First-principles data

Within HSE06, with r2SCAN's spin-orbit correction, Cd2TeSe [P-4m2] is found to have a calculated absorber band gap in the cell of 1.14 eV.

monoclinic N2SiSr [P21/c, no. 14] was studied in HSE06, with r2SCAN's spin-orbit correction, where its calculated absorber band gap in the cell equals 4.07 eV. In experiments on it, the band gap is 4.2 eV (powder, diffuse reflectance).

tetragonal As2F2GaLiSr2 [P-4m2, no. 115] was studied in HSE06, with r2SCAN's spin-orbit correction, where its calculated absorber band gap in the cell equals 1.54 eV.

Sr3GeO [Pnma] was studied in HSE06, with r2SCAN's spin-orbit correction, where its calculated absorber band gap in the cell equals 0.69 eV.

monoclinic CdHg2S3 [Cc, no. 9] was studied in HSE06, with r2SCAN's spin-orbit correction, where its calculated absorber band gap in the cell equals 0.90 eV.

Within HSE06, with r2SCAN's spin-orbit correction, Mo2Te3Se [P3m1] is found to have a calculated absorber band gap in the cell of 0.97 eV.

LaGaTe2 [R-3m] (light: 638, lifetime: 1, gap: HSE06, bands: semilocal) was studied in HSE06, with r2SCAN's spin-orbit correction, where its calculated absorber band gap in the cell equals 0.66 eV.

Within HSE06, with r2SCAN's spin-orbit correction, Zn5Se4S [R3m] is found to have a calculated absorber band gap in the cell of 2.43 eV. Experimentally, ZnS0.2Se0.8 (P63mc) has a band gap of 2.84 eV (nanostructure, UV-vis absorption edge).

MgHgS2 [Pmn21] (light: 450, lifetime: 1, gap: G0W0, bands: semilocal) was studied in G0W0@r2SCAN, with r2SCAN's spin-orbit correction, where its calculated absorber band gap in the cell equals 2.13 eV.

monoclinic LaSb3Te6 [P21/m, no. 11] was studied in HSE06, with r2SCAN's spin-orbit correction, where its calculated absorber band gap in the cell equals 0.66 eV.

Within HSE06, with r2SCAN's spin-orbit correction, zinc-blende Ge0.5Si0.5 (light: lamp, lifetime: 3.6, gap: HSE06, bands: semilocal) is found to have a calculated absorber band gap in the cell of 1.03 eV. When Ge0.5Si0.5 (alloy, amorphous) is measured, the optical gap is 1.43 eV (film, hydrogenated a-Si,Ge:H, about 50 at.% Ge, magnetron sputtered, Tauc plot).

Ba2SiSe4 [P21/m] was studied in HSE06, with r2SCAN's spin-orbit correction, where its calculated absorber band gap in the cell equals 3.20 eV.